Simulation summary

Formula & Symmetry & Functional & Remark & Calculated electronic band gap [eV] & experimental value \\
\hline
β-bismuth niobate & - & HSE06 & - & 4.0 & band gap = 3.36 eV (powder, diffuse reflectance) \\
PaCF & #12 & HSE06 & - & 0.8 & - \\
MgZnTe2 & #115 & DD-RSH-CAM with spin-orbit coupling & - & 2.8 & - \\
rhodium diarsenide & #14 & G0W0 with spin-orbit coupling & - & 0.7 & optical gap = 1.15 eV (300 K, direct) \\
defect chalcopyrite ZnGa2S4 & I-4 & DD-RSH-CAM with spin-orbit coupling & - & 4.1 & - \\
PbCu2SiS4 & P3221 & DD-RSH-CAM with spin-orbit coupling & - & 1.9 & PbCu2SiS4 (α, trigonal): band gap = 1.69 eV \\
HfAsH & P-6m2 & HSE06 & without spin-orbit coupling & 0.2 & - \\
Zn3Mn3(AsO4)4 & #14 & r²SCAN+U & - & 2.1 & - \\
Ba2SiTe4 & #11 & r2SCAN & - & 1.5 & - \\
NaAgCl4 & P21/c & r²SCAN+rVV10 & - & 1.0 & - \\
Sb2SeCl & #166 & HSE06 & - & 0.2 & - \\
Pb3TiO5 & #4 & G0W0 with spin-orbit coupling & - & 4.0 & - \\
Si2Se & Cmcm & optB86b-vdW & - & 0.0 & - \\
Ga3O3N & R-3m & G0W0 with spin-orbit coupling & - & 3.9 & - \\
Zn3Al2SeS5 & P1 & HSE06 & - & 3.6 & - \\
TbTeBr & #59 & r2SCAN & 4f levels left out & 1.7 & - \\
potassium hexafluorogermanate & #164 & HSE06 & - & 8.7 & - \\
cadmium telluride & - & HSE06 & - & 1.5 & band gap = 1.5 eV (bulk) \\
AgZn2GaS4 & #121 & HSE06 & - & 2.7 & - \\
CaV3O5 & #63 & HSE06 & - & 0.8 & - \\
ScMoO4 & #2 & r2SCAN & - & 1.0 & - \\
Co3Ni13 & Amm2 & r²SCAN+rVV10 & - & 0.0 & - \\
Pt2In3 & #164 & r2SCAN & - & 0.0 & - \\
Na2ZrS3 & #12 & DD-RSH-CAM with spin-orbit coupling & - & 3.3 & - \\
LiGe3SbTe5 & R3m & HSE06+D3 & - & 0.8 & - \\
LuSnSbO6 & #149 & HSE06 & - & 4.8 & - \\
Bi3O3S & R-3 & r2SCAN & - & 0.0 & - \\
anti-Ruddlesden-Popper Ca4P2O & - & HSE06+D3 & - & 2.0 & - \\
tristrontium silicate & #130 & HSE06 & - & 5.6 & - \\
K2CuTaSe4 & #70 & DD-r²SCANH with spin-orbit coupling & - & 3.5 & - \\
ThAsTe & #129 & r2SCAN & - & 0.0 & - \\
ZnSc2O4 & #227 & HSE06 & - & 4.9 & - \\